r2SCAN meta-GGA predicts that SrCaHfO4 (P4122) has an average volume per atom of 15.6 Å^3/atom.
GGA-PBE gives B19 MoIr (Pmma) an average volume per atom of 15.0 Å^3/atom. When MoIr (Pmma) is measured, the volume is 14.64 Å³/atom (diffraction).
vdW-DF-cx gives rhombohedral zirconium chloride ZrCl (R-3m) an average volume per atom of 22.4 Å^3/atom. Experiment gives ZrCl (R-3m) a volume of 22.37 Å³/atom (diffraction).
GGA-PBE gives KCu2Se2 (I4/mmm) an average volume per atom of 22.1 Å^3/atom. Experiment gives KCu2Se2 (Fmmm) a volume of 21.91 Å³/atom (diffraction).
GGA-PBE gives trigonal cobalt sulfide CoS2 (P-3m1) an average volume per atom of 15.4 Å^3/atom. In the lab, CoS2 (Pa-3) shows a volume of 14.16 Å³/atom (295 K, diffraction).
r2SCAN+rVV10 predicts that monoclinic lead thorium fluoride PbThF6 (P2_1/m) has an average volume per atom of 13.9 Å^3/atom.
r2SCAN+rVV10 predicts that monoclinic Sr2AlH4I3 (P2_1) has an average volume per atom of 26.7 Å^3/atom.
r2SCAN meta-GGA predicts that cubic Ba-Pt-Bi compound Ba2PtBi (Fm-3m) has an average volume per atom of 34.2 Å^3/atom.
r2SCAN meta-GGA predicts that La2Ir3Al3 (P4/nmm) has an average volume per atom of 19.8 Å^3/atom.
r2SCAN meta-GGA predicts that trigonal lithium lutetium copper phosphide Li2Lu2Cu2P3 (P-3m1) has an average volume per atom of 15.5 Å^3/atom.
r2SCAN meta-GGA predicts that trigonal TlZr2BBr2 (P-3m1) has an average volume per atom of 23.3 Å^3/atom.
r2SCAN meta-GGA gives monoclinic Cu3Mg2SbO6 (C2/m) an average volume per atom of 11.8 Å^3/atom.